Computed values

Compound & Space group & Case & Method & Remark & Result & measured \\
\hline
Nb$_{2}$Ru & #139 & - & RPA@r2SCAN & - & formation energy -0.21 eV per atom & - \\
BaPbCdO$_{2}$Cl$_{2}$ & #8 & at the lattice parameters of SrPbCdO$_{2}$Cl$_{2}$ & r2SCAN meta-GGA & - & lowest optical phonon at the zone centre (negative if imaginary) 61.39 cm⁻¹; mean electronic relative permittivity 4.045; long-wavelength refractive index (mean over directions) 2.011 & - \\
BiSbS$_{2}$F$_{2}$ & #31 & - & rVV10 & - & computed smallest direct gap 1.662 eV & - \\
CsNaTe & #187 & - & DFT (PBEsol) & - & computed smallest direct gap 1.631 eV & - \\
PdAu3 & I4/mmm & - & MACE-MPA-0 (machine-learned potential) & without LO-TO splitting & highest zone-center phonon 153 cm⁻¹ & - \\
VMoSiGe$_{3}$ & #8 & - & DFT-LDA & doubtful: it includes the strain energy of another functional's geometry & energy of mixing from VMoSi4 and VMoGe4 in the C2/m structure 17.47 meV/atom & - \\
BaFeRhP$_{2}$ & #119 & - & optPBE-vdW & - & volume 19.3 Å³ per atom & - \\
ordered Ga$_{1.5}$Al$_{0.5}$NP & #8 & - & AM05 & doubtful: it includes the strain energy of another functional's geometry & formation energy -0.36 eV per atom & - \\
Y$_{4}$GePTe$_{2}$ & #10 & - & DFT (PBEsol) & - & density of states within about 0.4 eV of the Fermi level 0.281 states/eV per atom; highest zone-centre vibration of the computed cell 278.2 cm⁻¹ & - \\
ordered Mg$_{0.25}$Cd$_{0.75}$Te$_{0.25}$S$_{0.5}$Se$_{0.25}$ & #6 & - & DFT-LDA & - & electron effective mass 0.11 electron masses & - \\
L12 Fe3Ga & Pm-3m & +2% biaxial strain in the (001) plane & r2SCAN meta-GGA & - & volume 12.1 Å³ per atom & unstrained Fe3Ga (Pm-3m): volume 12.67 Å³/atom (diffraction) \\
BaMg$_{3}$La$_{2}$ & #123 & uniaxial strain ε = -1.5% along [110] & HSE06 hybrid DFT & - & lowest optical phonon at the zone centre (negative if imaginary) 55.86 cm⁻¹ & - \\